Pb4SSe3 (Pmm2) by PBE (remark: doubtful: the gap is so narrow that the bands may be inverted) → directionally averaged hole effective mass (harmonic mean) 0.117 m_e
HfTe6TiZr (R3, rhombohedral) by PBE → calculated electronic band gap 0.00 eV
MnTe (P6_3/mmc, hexagonal), +2% strain applied along the [11-20] axis by PBEsol (remark: not the ground state; doubtful) → DOS near EF (about ±0.2 eV) 1.014 states/eV per atom
MoReS4 (P-3m1, trigonal), under 2 GPa pressure by PBE+D3(BJ) → unit-cell parameter a 3.116 Å, unit cell dimension c 23.44 Å, ρ_calc 6.917 g/cc, ⟨dNN⟩ 2.390 Å, shortest Re–neighbor distance in the first coordination shell 2.379 Å, longest Re bond length in the first coordination shell 2.409 Å
rhombohedral Sb (R-3m), +1.2% biaxial strain in the (0001) plane by r²SCAN → volume 31.8 Å3/atom; vs measured: unstrained Sb (R-3m): volume = 29.96 Å³/atom (4 K, diffraction)
FeK2O6Si2 (C222_1, orthorhombic) by PBE+U → ΔHf -2.68 eV/atom
HgSe4TeZn4 (Imm2, orthorhombic), -1.2% (001) biaxial strain by PBEsol+D3 → electron effective mass 0.07 m_e
Se2V, 2D form, biaxial in-plane strain ε = -1% by PBE → lowest zone-center optical phonon frequency (negative if imaginary) 120.1 1/cm